Formula; Symmetry; Case; Method; Result; experiment
paraelectric SbSI; -; -; r²SCAN+D4; energy of formation -0.4 eV/atom; SbSI (phase not stated): formation enthalpy = -25.4 kcal/mol (vapour pressure measurement)
GaPtO₂; R3̄m; -; r2SCAN meta-GGA; volume 11 Å³/atom; -
NaInTe2; I4/mcm; -; r²SCAN+rVV10; "highest vibration at Γ, without the longitudinal shift 194 cm⁻¹; lowest optical vibration 48 cm⁻¹; frequency of Na in step with its own copies 83 cm⁻¹"; -
Nb6PdSn; Pm-3; wavelength: 633, thickness: 10; r2SCAN meta-GGA; "least plasma energy over polarisations 3.51 eV; reflectance at 633 nm 66 %; plasmonic quality −ε1/ε2 at 633 nm 0.21; lightness L* 85; redness a* -1; yellowness b* 5"; -
hexagonal La₂O₂S; -; -; r2SCAN meta-GGA; electronic permittivity by r2SCAN 4.87; electronic permittivity = 4.67
PdNaN; P4/mmm; -; r²SCAN+rVV10; energy of formation 0.2 eV/atom; -
InNaRb₂F₆; Fm3̄m; -; r2SCAN meta-GGA; "density 4.33 g/cm³; energy above competing phases -49 meV/atom; cohesive energy 4.04 eV/atom"; -
In3Pb; Pm-3m; -; r²SCAN+rVV10; volume 27 Å³/atom; -
LiLuO2; I41/amd; -; HSE06 hybrid DFT; energy of formation -3.0 eV/atom; -
RhKO₂; R3̄m; -; DD-r²SCANH with spin-orbit coupling; calculated band gap 3.5 eV; -
VBe₂O₃F₃; C2; -; r2SCAN meta-GGA; energy of formation -3.0 eV/atom; -
NbSe2Br2; C2/m; -; r²SCAN+D4; net moment 0.0 μB/atom; -
IrCa₂H₆; Fm3̄m; element: H; PBEsol, harmonic; "lowest optical phonon at Γ (negative if imaginary) by PBEsol 165 cm⁻¹; highest phonon at Γ without the LO shift by PBEsol 1791 cm⁻¹; lowest phonon among the waves that double the cell (negative if imaginary) by PBEsol 73 cm⁻¹; most imaginary phonon (negative, or 0 if there is none) by PBEsol 0 cm⁻¹; top of the phonon spectrum by PBEsol 1791 cm⁻¹; mean phonon frequency by PBEsol 754 cm⁻¹"; -
Sn(NH3)2Br2; C2; -; r2SCAN meta-GGA; "density 2.98 g/cm³; energy above competing phases -2 meV/atom; cohesive energy 3.21 eV/atom"; -
Li2MoOsAl4; P4/mmm; -; DFT (PBEsol); volume 14 Å³/atom; -
AlTa₂C MAX phase; P6₃/mmc; -; r2SCAN meta-GGA; "width of the hyperbolic range of photon energy 0.00 eV; chroma C* 5; lightness L* 72; redness a* 3; yellowness b* 4; least plasma energy over polarisations 2.48 eV"; -
CsSnO₄B; P6̄2m; -; r2SCAN meta-GGA; "density 5.42 g/cm³; energy above competing phases 126 meV/atom; cohesive energy 5.13 eV/atom"; -
SiSe₂; Pna2₁; -; HSE06 hybrid DFT; calculated least direct gap 3.17 eV; -
LuCuS2; P3m1; -; r²SCAN, averaged at 300 K; mean hole mass 0.72 mₑ; -
ZrCu₂Cl₆; Cm; -; r²SCAN+rVV10; "density 3.47 g/cm³; energy above competing phases 18 meV/atom; cohesive energy 3.92 eV/atom"; -
BiZrY; I4/mmm; -; DFT (PBE); "density 8.08 g/cm³; energy above competing phases 31 meV/atom; cohesive energy 4.89 eV/atom; states at Fermi level 1.10 per eV per atom"; -
SiAsH; P21/m; -; HSE06+D3; volume 18 Å³/atom; -
AlAg₂Mg₂; I4mm; -; r2SCAN meta-GGA; "density 5.45 g/cm³; energy above competing phases 49 meV/atom; cohesive energy 2.67 eV/atom; states at Fermi level 0.24 per eV per atom"; -
CsKTl2Pb2; P4mm; -; a learned potential, at 300 K with vibrations, on a structure that the potential relaxed and DFT didn't; volume at 300 K with vibrations by a learned potential 38.25 Å³ per atom; -
LiClF₂; C2/m; -; DD-r²SCANH; calculated band gap 5.9 eV; -
Sn₄InLi; P4/mmm; -; r2SCAN meta-GGA; energy of formation 0.0 eV/atom; -
ZrSiTe; P4/nmm; -; r2SCAN meta-GGA; net moment 0.0 μB/atom; -
LuAgS₂; I4₁md; -; r2SCAN meta-GGA; volume 21 Å³/atom; -
ZrGeSi; Cmcm; -; r2SCAN meta-GGA; volume 18 Å³/atom; -
Ag₃Na₃P₂; R3̄m; -; r²SCAN+rVV10; volume 22 Å³/atom; -
In₂HgS₄; R3m; -; r²SCAN+rVV10; net moment 0.0 μB/atom; -
Cs2ZrI6; Fm-3m; -; HSE06 hybrid DFT; calculated least direct gap 2.63 eV; -